DFT results

With r2SCAN+D3(BJ), we obtain for WSeTe (P6₃mc) a mh* (harmonic average over directions) of 0.931 m_e.

Calculations on SnSiO4 (Pnc2) with DFT (PBEsol) (remark: doubtful) yield a mh* (harmonic average over directions) of 1.862 m_e.

Calculations on SnPtSSe3 (C2/m) with DFT (PBE) yield a mh* (harmonic average over directions) of 0.313 m_e.

Calculations on GeSb₂SeTe₃ (R3m) with r2SCAN+rVV10 yield a mh* (harmonic average over directions) of 0.089 m_e.

With DFT (PBEsol), we obtain for Rb3Ge3Br2ClI6 (Cm) a mh* (harmonic average over directions) of 0.073 m_e.

Calculations on In₃AlGa₂N₆ (P31m) with r2SCAN meta-GGA yield a mh* (harmonic average over directions) of 0.344 m_e, a VRH shear modulus G of 76.79 GPa, a VRH-averaged elastic modulus E of 199.1 GPa, a maximum phonon frequency at Γ (simulation cell) of 708.7 1/cm, an InGaN₂–InAlN₂ mixing energy (P3m1 endmembers as reference) of -1.253 meV per atom and a ν_VRH of 0.296.

Calculations on Ga₂AlAs₃ (Cmc2₁) with DFT (PBEsol) yield a mh* (harmonic average over directions) of 0.146 m_e, a VRH shear modulus G of 39.90 GPa, a VRH-averaged elastic modulus E of 100.9 GPa, a ν_VRH of 0.264 and a Vickers hardness (empirical model) of 6.025 GPa.

Calculations on ScInN₂ (P3m1) with DFT (PBE) (remark: doubtful) yield a mh* (harmonic average over directions) of 0.553 m_e.

With DFT (PBEsol), we obtain for MgHgZn₂S₄ (P3m1) a mh* (harmonic average over directions) of 0.410 m_e, a VRH shear modulus G of 21.90 GPa, a VRH-averaged elastic modulus E of 59.20 GPa, an elastic tensor component C11 of 94.74 GPa and an elastic tensor component C12 of 51.06 GPa.

Calculations on LaGe₂TaO₈ (I4̄m2) with r2SCAN meta-GGA (remark: doubtful) yield a mh* (harmonic average over directions) of 0.848 m_e.

With DFT (PBE), we obtain for LiAgCl2 (P4/mmm) a mh* (harmonic average over directions) of 0.651 m_e.

With PBE+D3(BJ), we obtain for bismuthinite (Bi2S3) (Pnma) a mh* (harmonic average over directions) of 1.523 m_e.

In the lab, GeS (Pnma) shows a hole mass of 2.44 m_e (orthorhombic layered, along c, 77 K, ARPES). With GLLB-SC, we obtain for orthorhombic germanium monosulfide (Pnma) (remark: doubtful) a mh* (harmonic average over directions) of 0.580 m_e.

Calculations on Al₂InB₃N₆ (Cm) with DFT (PBEsol) (remark: doubtful) yield a mh* (harmonic average over directions) of 0.810 m_e.

Calculations on Janus SnSSe (P3m1) with DFT-LDA yield a mh* (harmonic average over directions) of 0.661 m_e.

With r2SCAN+D3(BJ), we obtain for Sn₂PtS₄Se₂ (C2/m) a mh* (harmonic average over directions) of 0.488 m_e.

With PBE+D3(BJ), we obtain for In₄Se₃S (C2/m) a mh* (harmonic average over directions) of 0.156 m_e.

Calculations on SiCO4 (C2221) with PBE+D3 yield a mh* (harmonic average over directions) of 1.998 m_e.

With optB88-vdW, we obtain for In₂ScGaAl₄O₁₂ (P1) a mh* (harmonic average over directions) of 6.087 m_e.

Calculations on a two-dimensional structure of BiScSTe₂ (R3m) (1 layer) with DFT (PBEsol) yield a mh* (harmonic average over directions) of 0.386 m_e.

Calculations on NaLiHfWO₆ (R3) with DFT (PBE) yield a mh* (harmonic average over directions) of 2.455 m_e and a Li₂HfWO₆–Na₂HfWO₆ mixing energy (R3 endmembers as reference) of 20.06 meV per atom.

With LAK, we obtain for CdAlGaS4 (I-4) (remark: doubtful) a mh* (harmonic average over directions) of 0.583 m_e.

With DFT (PBEsol), we obtain for AlInGa₂O₆ (R3) (remark: doubtful) a mh* (harmonic average over directions) of 1.481 m_e.

Calculations on YSc₂Al₂N₅ (Immm) with DFT (PBEsol) yield a mh* (harmonic average over directions) of 0.400 m_e.

With DFT (PBE), we obtain for GaAl₄P₅ (R3m) a mh* (harmonic average over directions) of 0.318 m_e.

Calculations on CaMgGe (F4̄3m) with WC yield a mh* (harmonic average over directions) of 1.007 m_e.

With DFT-LDA, we obtain for a two-dimensional structure of beta-zirconium nitride chloride (2 layers) a mh* (harmonic average over directions) of 1.571 m_e.

Calculations on a two-dimensional structure of 1T-tin diselenide (1 layer) with MS2 yield a mh* (harmonic average over directions) of 0.377 m_e.

Calculations on Tl₃Cl₂I (P6̄m2) with DFT (PBE) yield a mh* (harmonic average over directions) of 0.423 m_e, a VRH shear modulus G of 5.04 GPa, a VRH-averaged elastic modulus E of 13.74 GPa, an elastic tensor component C11 of 19.93 GPa and an elastic tensor component C12 of 13.61 GPa.

Calculations on HfGeSi₄N₈ (P1) with DFT (PBE) (remark: doubtful) yield a mh* (harmonic average over directions) of 1.508 m_e.

Calculations on a two-dimensional structure of HfZr₂Se₆ (R3̄) (3 layers) with DFT (PBE) yield a mh* (harmonic average over directions) of 0.184 m_e.

With DFT (PBEsol), we obtain for Ag₂Nb₂N₃F₃ (C2) (remark: doubtful) a mh* (harmonic average over directions) of 0.791 m_e.